Computed values

| Compound | Symmetry | Functional | V/N [Å^3/atom] | experiment |
|---|---|---|---|---|
| W3Mo2Ru5 | P4/mmm, No. 123 | PBEsol | 14.5 | - |
| AgInTe2 | I-42d | TM | 33.2 | volume = 33.02 Å³/atom (diffraction) |